Computed values

Formula, Symmetry, Case, Functional, Remark, Result, experiment
Zn2HgO3, C2/m, -, r²SCAN, -, atomic volume 12.0 Å3/atom, -
InBN2, P-4m2, uniaxially strained by +1.5% along [001], HSE, -, calculated VBM–CBM gap 1.86 eV, -
chalcopyrite lithium aluminum ditelluride, -, -, GGA-PBEsol, -, E_f -0.67 eV atom⁻¹, -
ordered PdAl0.5Ga0.5, P4/mmm, -, DFT-LDA, -, density of states N(E) averaged over approximately E_F ± 0.2 eV 0.330 states/eV per atom; Fermi-surface average of v_F 9.154 10⁵ m/s, -
RuRh2Al4, Cmmm, -, rev-vdW-DF2, -, E_f -0.77 eV atom⁻¹, -
tellurium, P3_121, -, PET-OMAD-S (machine-learned potential), without LO-TO splitting, highest-frequency Γ mode without LO–TO splitting 132 cm-1, "highest zone-centre phonon = 140 cm⁻¹ (trigonal, 300 K, Raman scattering)"
Zr3NbC2N2, P-6m2, -, r²SCAN-L, -, E_f -1.28 eV atom⁻¹, -
SrMg2Sn2, I4/mmm, -, GGA-PBEsol, -, ρλ figure of merit for basal-plane transport 27.88 10⁻¹⁶ Ω m²; c-axis resistivity scaling figure of merit (ρ_0λ) 25.64 10⁻¹⁶ Ω m²; Voigt-Reuss-Hill Poisson ratio ν_VRH 0.332; longitudinal acoustic velocity (polycrystalline average) 3.722 km s⁻¹; polycrystalline transverse sound velocity 1.865 km s⁻¹; Θ_D (elastic) 206.2 K, -
Al3B2P3As2, R3m, -1.5% biaxial strain in the (0001) plane, MACE-MPA-0 (machine-learned potential), -, atomic volume 17.7 Å3/atom, -
CGeSi8, R3m, -, v2-sregTM, -, density of states N(E) averaged over approximately E_F ± 0.2 eV 0.060 states/eV per atom, -
TiMnCoSn, F-43m, -, DFT-LDA, -, atomic volume 13.1 Å3/atom, -
Mg2HfZn3, P4/mmm, -, r²SCAN+SOC, -, density of states N(E) averaged over approximately E_F ± 0.2 eV 0.359 states/eV per atom, -